{"compound": "body-centered cubic rubidium", "system": "P = 6 GPa", "method": "DFT-PBEsol", "lattice constant a [Å]": 4.481, "density [g/cm³]": 3.156, "mean distance to the nearest neighbour [Å]": 3.880, "shortest distance from Rb to its first shell of neighbours [Å]": 3.880, "longest distance from Rb to its first shell of neighbours [Å]": 3.880, "change in volume [%]": -47.81, "measured": "Rb (Im-3m) at ambient pressure: density = 1.53 g/cm³ (at STP); Rb (bcc, Im-3m) at ambient pressure: a = 5.585 Å (not marked as room temperature, probably low temperature)"}
{"compound": "Al3 N1 P2", "space_group": "P3m1", "method": "DFT (r2SCAN)", "theoretical smallest direct gap [eV]": 0.589}
{"compound": "wurtzite aluminum nitride", "system": "+2.4% axial strain in the [11̄00] direction", "method": "GW (G₀W₀@PBE)", "theoretical band gap [eV]": 5.74, "measured": "unstrained AlN (P63mc): band gap = 6.1 eV"}
{"compound": "TaCo2Al", "space_group": "P4/mmm", "method": "DFT-PBEsol", "remark": "without LO-TO splitting", "highest zone-center phonon frequency [cm⁻¹]": 349}
{"compound": "rocksalt barium sulphide", "method": "CHGNet 0.3.0 (machine-learned potential)", "volume [Å³ per atom]": 33.3, "measured": "volume = 32.58 Å³/atom (diffraction)"}
{"compound": "half-Heusler TiPtSn", "space_group": "F-43m", "method": "DFT-PBEsol", "remark": "without LO-TO splitting", "highest zone-center phonon frequency [cm⁻¹]": 217}
{"compound": "half-Heusler TiPtGe", "space_group": "F4̄3m", "method": "DFT (LDA)", "volume [Å³ per atom]": 16.9}
{"compound": "ZrTiN (zirconium titanium nitride)", "space_group": "P4/nmm", "method": "DFT-PBE", "density of states within about 0.2 eV of the Fermi level [states/eV per atom]": 0.812}
{"compound": "cubic diamond (carbon)", "method": "DFT (r2SCAN)", "remark": "doubtful: it includes the strain energy of another functional's geometry", "energy relative to the P63/mmc structure [meV/atom]": 104.0}
{"compound": "tetragonal barium molybdate", "method": "DFT-PBEsol", "remark": "doubtful", "hole mass (harmonic mean over directions) [m_e]": 3.036}
{"compound": "delafossite silver indium oxide", "system": "(0001) plane strained biaxially by +1.2%", "method": "AM05", "energy relative to the unstrained cell [meV/atom]": 2.429, "mean in-plane stress, positive in tension [GPa]": 2.096}
{"compound": "3C-silicon carbide", "space_group": "F4̄3m", "method": "DFT-PBE", "bulk modulus [GPa]": 212, "measured": "bulk modulus = 210 GPa (β (cubic))"}